C8H9BrN2O4 (P-1): theory against experiment

Volume
- lab: 10.47 Å³/atom (100 K, diffraction)
- calculated, r2SCAN+rVV10: 10.01 Å³/atom